Simulation summary

ZnMg₇O₈ [P2/m, monoclinic], +3.6% shear strain between [100] and [010] by mBJ -> electron effective mass 0.43 m₀
zinc-blende CdS [F-43m, cubic], -1.5% biaxial strain in the (110) plane by GLLB-SC -> theoretical band gap 2.33 eV; vs experimental value: unstrained CdS (sphalerite, F-43m): band gap = 2.4 eV
SnRb₄S₄ [P-43m, cubic] by GGA-PBE -> heat of formation -0.96 eV per atom
In4P3Sb [Amm2], -1.2% uniaxial strain along [010] by GFN1-xTB (tight binding) -> cell volume per atom 28.1 A^3/atom
MoWO₆ [P4/mmm, tetragonal] by r²SCAN (remark: doubtful: it includes the strain energy of another functional's geometry) -> heat of formation -2.14 eV per atom
SnTiBa₂O₆ [P4/mmm, tetragonal], +2% biaxial strain in the (001) plane by GGA-PBEsol -> elastic strain energy 10.02 meV per atom, average in-plane normal stress (+ tensile, − compressive) 5.941 GPa
SnZnO₃ [R3m, rhombohedral] by HSE -> theoretical band gap 1.21 eV; vs experimental value: SnZnO3 (R-3): optical gap = 3.7 eV (at an unstated temperature, by optical absorption)
Sn5SiGe6 [P3m1] by LDA -> theoretical band gap 0.00 eV
Ni3C [Pnma] by r²SCAN -> maximum distance from Ni to its first-shell neighbors 1.966 Å
PbGeBr₄ [C2/m, monoclinic] by WC (remark: doubtful) -> electron effective mass 0.34 m₀
AlMo₂ [I4/mmm, tetragonal] by PET-OMat-S (machine-learned potential) (remark: without LO-TO splitting) -> ω_max(Γ) 317 cm⁻¹
ZnAuSc [Cmcm, orthorhombic] by r2SCAN+rVV10 -> theoretical band gap 0.00 eV
2H-WS₂ [P6₃/mmc, hexagonal] by rVV10 -> crystal density 7.372 g cm⁻³, nearest-neighbor distance averaged over all atoms 2.443 Å, unit cell dimension a 3.217 Å, unit cell dimension c 12.46 Å, ⟨dNN⟩ (S site, 3-fold coordination) 2.443 Å; vs experimental value: density = 7.5 g/cm³ (C7), a = 3.154, c = 12.362 Å (tungstenite)
Rb₂FBr [P4/mbm, tetragonal] by r²SCAN -> electron effective mass 0.42 m₀
HfGeO₄ [P-4m2, tetragonal] by PBE0@PBE -> theoretical Eg^dir 3.142 eV
Al₂In₂P₃Sb [Cmm2, orthorhombic] by GGA-PBEsol -> electron effective mass 0.14 m₀